DFT results

Within r2SCAN+U, La4Co3O9 (Pnma) is found to have a shear modulus of 48 GPa and a Young's modulus of 127 GPa. A (10$\bar{2}$)-oriented surface of CaCu$_{4}$P$_{2}$ (#14) was studied in r2SCAN meta-GGA, where its work function equals 4.0 eV. Within r2SCAN meta-GGA, BaBi$_{2}$O$_{6}$ (#162) is found to have a shear modulus of 32 GPa and a Young's modulus of 84 GPa. TiGaAl2 (I4/mmm) was studied in r2SCAN meta-GGA, where its spin polarisation of the current, negative for the minority spin equals 0.00 %, its lowest plasma frequency of any direction equals 4.20 eV, its highest plasma frequency of any direction equals 4.82 eV, its resistivity times mean free path equals 14.1 10⁻¹⁶ Ω m², its resistivity times mean free path, along the best axis equals 13.5 10⁻¹⁶ Ω m² and its resistivity times mean free path, along the worst axis equals 15.6 10⁻¹⁶ Ω m². Tl2CeSe3 (P21/m) was studied in r2SCAN+rVV10, where its volume equals 31 Å³/atom. Within r2SCAN meta-GGA, CuGdS$_{2}$ (#14) is found to have a shear modulus of 44 GPa and a Young's modulus of 113 GPa. LiSn$_{6}$Y$_{2}$ (#65) was studied in r2SCAN meta-GGA, where its bulk modulus equals 59 GPa. Cd$_{6}$InSr$_{2}$ (#63) was studied in r2SCAN meta-GGA, where its lowest optical vibration equals 27 cm⁻¹, its highest vibration at Γ, without the longitudinal shift equals 167 cm⁻¹ and its frequency of Sr in step with its own copies equals 105.4 cm⁻¹. TiVGaN (P63mc) was studied in r2SCAN meta-GGA, where its shear modulus equals 124 GPa and its Young's modulus equals 298 GPa. Within Boltzmann equation in the hybrid HSE06, AlMoO$_{3}$ (#11) (temperature: 300) (remark: without scattering by spins) is found to have a mean lattice thermal conductivity at 300 K by the Boltzmann equation in HSE06 of 21.35 W/(m K), a lattice thermal conductivity in its worst direction at 300 K by the Boltzmann equation in HSE06 of 14.05 W/(m K) and a ratio of the best direction's lattice thermal conductivity to the worst's at 300 K by the Boltzmann equation in HSE06 of 2.25. Within r2SCAN meta-GGA, CaO$_{5}$Te$_{2}$ (#14) is found to have a volume of 17 Å³/atom. In experiments on CaO5Te2 (P21/c), the volume is 16.87 Å³/atom (293 K, diffraction). OZr$_{2}$ (#164) was studied in r2SCAN meta-GGA, where its density equals 6.83 g/cm³, its energy above competing phases equals 73 meV/atom, its cohesive energy equals 6.65 eV/atom and its states at Fermi level equals 0.28 per eV per atom. Within r2SCAN+rVV10, ClSSc (#59) is found to have a shear modulus of 23 GPa and a Young's modulus of 56 GPa. Within r2SCAN+rVV10, β-NaFeO2-type lithium indium selenide is found to have a net moment of 0.0 μB/atom. Zr5TaC6 (C2/m) was studied in linear response in r2SCAN, where its electron-phonon coupling λ equals 0.34. Within r2SCAN meta-GGA, As$_{2}$Ge$_{3}$O$_{9}$ (#176) is found to have a shear modulus of 23 GPa and a Young's modulus of 53 GPa. Within HSE06 hybrid DFT, K$_{2}$P$_{2}$S$_{6}$Sn (#147) is found to have a least vertical distance from the electrons' band to the next, near its edge, in HSE06, up to 5 eV of 1.82 eV and a mean mass of the heavier carrier in HSE06 of 1.795 mₑ. Within r2SCAN meta-GGA, AuInTi$_{6}$ (#200) is found to have a volume of 17 Å³/atom. A (101)-oriented surface of Bi$_{24}$Nb$_{2}$O$_{41}$ (#16) was studied in r2SCAN meta-GGA, where its surface energy equals 0.6 J/m2. Within r2SCAN meta-GGA, a (111)-oriented surface of IrOsSc$_{2}$ (#225) is found to have a work function of 3.9 eV. Within HSE06 hybrid DFT, CdMgS$_{2}$ (#115) is found to have a net moment of 0.0 μB/atom. A (010)-oriented surface of Hf$_{3}$O$_{8}$Sn (#3) was studied in r2SCAN meta-GGA, where its surface energy equals 1.5 J/m2. Within r2SCAN meta-GGA, B$_{2}$BaHfO$_{6}$ (#167) is found to have a net moment of 0.0 μB/atom. Within r2SCAN+rVV10, Ag$_{2}$CdSe$_{2}$SnTe$_{2}$ (#1) is found to have a volume of 30 Å³/atom.